{"formula": "ordered Mg0.5Cd0.5At2", "sg": "#17", "case": "2 + 2 superlattice", "xc": "DSH", "theoretical E_gap [eV]": 3.8}
{"formula": "6R-S2Ta", "xc": "r2SCAN+D3(BJ)", "V/N [Å3/atom]": 19, "measured": "S2Ta (Fmm2): volume 35.06 Å³/atom (diffraction)"}
{"formula": "Ag5Pd5Sn2", "sg": "#51", "case": "2 + 2 superlattice", "xc": "r2SCAN", "V/N [Å3/atom]": 17}
{"formula": "Cu3Pt", "sg": "#166", "xc": "PBEsol", "electronic DOS in a window of about ±0.4 eV centered on the Fermi energy [states/eV per atom]": 0.340}
{"formula": "Gd2NiZn3", "sg": "#25", "xc": "v2-sregTM", "net spin moment [μB per atom]": 2.4}
{"formula": "PbRhSn", "sg": "#32", "case": "2 + 2 superlattice", "xc": "PBEsol", "electronic DOS in a window of about ±0.4 eV centered on the Fermi energy [states/eV per atom]": 0.431}
{"formula": "CsAuSe", "sg": "Cmcm", "xc": "PBEsol", "conduction-band effective mass [m₀]": 0.35}
{"formula": "CoFe2Ni4Pd", "sg": "#123", "case": "1 + 1 superlattice", "xc": "MS1", "net spin moment [μB per atom]": 1.4}
{"formula": "AlAu", "sg": "#11", "xc": "r2SCAN-L", "electronic DOS in a window of about ±0.4 eV centered on the Fermi energy [states/eV per atom]": 0.232}
{"formula": "GeSbTi6", "sg": "#12", "case": "2 + 2 superlattice", "xc": "HSE06", "theoretical E_gap [eV]": 0.0}
{"formula": "In2N", "sg": "P63mc", "xc": "LAK", "electronic DOS in a window of about ±0.4 eV centered on the Fermi energy [states/eV per atom]": 0.213}
{"formula": "AlCoSi", "sg": "#129", "xc": "PBEsol+SOC", "electronic DOS in a window of about ±0.4 eV centered on the Fermi energy [states/eV per atom]": 0.516}
{"formula": "PtRh3", "sg": "#139", "xc": "PET-MAD-S 1.6 (machine-learned potential)", "formation energy per atom [eV/atom]": -0.1}
{"formula": "Pd", "sg": "Im-3m", "xc": "r2SCAN", "electronic DOS in a window of about ±0.4 eV centered on the Fermi energy [states/eV per atom]": 1.194}
{"formula": "LaAg2Al2", "sg": "I4/mmm", "xc": "HSE06", "theoretical E_gap [eV]": 0.0}
{"formula": "ordered Hf0.5Ti0.5V3", "sg": "#11", "case": "2 + 2 superlattice", "xc": "HSE06", "theoretical E_gap [eV]": 0.0}
{"formula": "Gd2Ir3Rh3C2", "sg": "R-3m", "case": "1 + 1 superlattice", "xc": "PBEsol+U+SOC", "electronic DOS in a window of about ±0.4 eV centered on the Fermi energy [states/eV per atom]": 0.430, "highest spin magnetic moment among all atomic sites [μ_B]": 6.846, "maximum on-site orbital magnetic moment (absolute value) [μ_B]": 0.005}
{"formula": "C2Cr2GaSnV2", "sg": "#164", "case": "2 + 2 superlattice", "xc": "PET-OMat-S (machine-learned potential)", "formation energy per atom [eV/atom]": -0.2}
{"formula": "CaTiSb2", "sg": "R-3m", "xc": "PET-OMat-S (machine-learned potential)", "formation energy per atom [eV/atom]": -0.6}
{"formula": "CoRu2Sb", "sg": "P4/mmm", "xc": "PBEsol", "remark": "not the ground state", "theoretical E_gap [eV]": 0.0}
{"formula": "Cs2KCu3AsP", "sg": "R3m", "xc": "HSE06", "formation energy per atom [eV/atom]": -0.3}
{"formula": "NaFeF3", "sg": "Cmcm", "xc": "PBEsol", "D_calc [g cm⁻³]": 3.926, "average nearest-neighbor distance [Å]": 2.113, "unit cell dimension a [Å]": 2.925, "length of lattice vector b [Å]": 10.50, "lattice parameter c [Å]": 7.482, "mean interatomic distance between iron and its 6 nearest neighbouring atoms [Å]": 2.075, "measured": "a = 3.138, b = 10.209, c = 7.459 Å (on the paper's own axes)"}
{"formula": "Cd3Nb", "sg": "#221", "xc": "r2SCAN", "electronic DOS in a window of about ±0.4 eV centered on the Fermi energy [states/eV per atom]": 0.468}
{"formula": "AuTi2", "sg": "#139", "xc": "r2SCAN+rVV10", "electronic DOS in a window of about ±0.4 eV centered on the Fermi energy [states/eV per atom]": 0.694}
{"formula": "PRbZn", "sg": "#194", "xc": "optB88-vdW", "elastic stiffness coefficient c33 [GPa]": 51.41, "elastic stiffness coefficient c44 [GPa]": 15.49, "polycrystalline Poisson's ratio ν (Hill average)": 0.212, "vL (polycrystal) [km s⁻¹]": 4.181, "transverse wave speed cT in a polycrystalline solid [km s⁻¹]": 2.527, "elastic-constant Debye temperature TD [K]": 278.3}
{"formula": "CoLaSr", "sg": "#63", "xc": "BEEF-vdW", "electronic DOS in a window of about ±0.4 eV centered on the Fermi energy [states/eV per atom]": 1.405}
{"formula": "ordered Mg0.75Zn0.25S", "sg": "#215", "xc": "PBEsol+D3", "formation energy per atom [eV/atom]": -1.3}
{"formula": "B2CPt2Y", "sg": "#139", "xc": "HISS+SOC", "electronic DOS in a window of about ±0.4 eV centered on the Fermi energy [states/eV per atom]": 0.239}
{"formula": "BiMnNi6", "sg": "#166", "case": "2 + 2 superlattice", "xc": "optPBE-vdW", "remark": "doubtful: it includes the strain energy of another functional's geometry", "formation energy per atom [eV/atom]": 0.1}
{"formula": "HfIr", "sg": "#123", "xc": "HSE06", "theoretical E_gap [eV]": 0.0}
{"formula": "HfPd", "sg": "P4/nmm", "xc": "r2SCAN", "formation energy per atom [eV/atom]": -0.6, "measured": "HfPd (Cmcm): formation enthalpy -134.8 kJ/mol (high-temperature mixing calorimetry at 1400 K)"}
{"formula": "BaFeO6RuSr", "sg": "#166", "case": "2 + 2 superlattice", "xc": "r2SCAN", "net spin moment [μB per atom]": 0.8}